Calculated properties

PbGe9 in Imm2 by GGA-PBEsol => V/N 24.5 Å^3/atom
tetragonal intermetallic Pt2ZnAg in P4/mmm, No. 123, -3% biaxial strain in the (001) plane, other dimensions held by GGA-PBE (remark: doubtful) => average band velocity magnitude at EF 5.303 10⁵ m/s
tetragonal SmRuSi (samarium ruthenium silicide) in P4/nmm, No. 129 by GGA-PBEsol => net spin moment 2.02 Bohr magnetons per atom; vs experiment: saturation moment per atom = 0.05 μB (magnetization)
Ba3SrTa2O9 in P-3m1, -4.5% biaxial strain in the (0001) plane, other dimensions held by LDA => theoretical band gap Eg 3.26 eV
ReRu in P-3m1 by LAK => DOS near EF (about ±0.2 eV) 0.735 states/eV per atom, average band velocity magnitude at EF 5.719 10⁵ m/s
hexagonal intermetallic LiMg7 in P-6m2, No. 187 by r²SCAN => DOS near EF (about ±0.2 eV) 0.345 states/eV per atom
MgF2 in Imma, started as C2/m by GGA-PBE => total-energy difference E − E_Pa-3 27.67 meV per atom
Cd4Te3Se in P-43m, +1.5% biaxial strain in the (111) plane by LDA => energy relative to the unstrained structure 3.301 meV per atom, half-trace of the in-plane stress tensor (compression negative) 1.188 GPa
monoclinic MgNb2O6 (magnesium niobium oxide) in P2/c, No. 13 by revPBE (remark: doubtful: it includes the strain energy of another functional's geometry) => configurational energy (Pbcn ordering taken as zero) 75.62 meV per atom
monoclinic GeN4Si2 in P21/m, No. 11, +4.5% shear strain between [010] and [100] by PBE+D3(BJ) => harmonic average of the effective mass of holes over crystal directions 1.095 mₑ
rock-salt NiO by LDA (remark: doubtful) => V/N 8.3 Å^3/atom; vs experiment: volume = 9.11 Å³/atom (diffraction)
Al3InN4 in Pm-3m, -2% uniaxial strain along [110] by PET-OMat-S (machine-learned potential) => V/N 9.7 Å^3/atom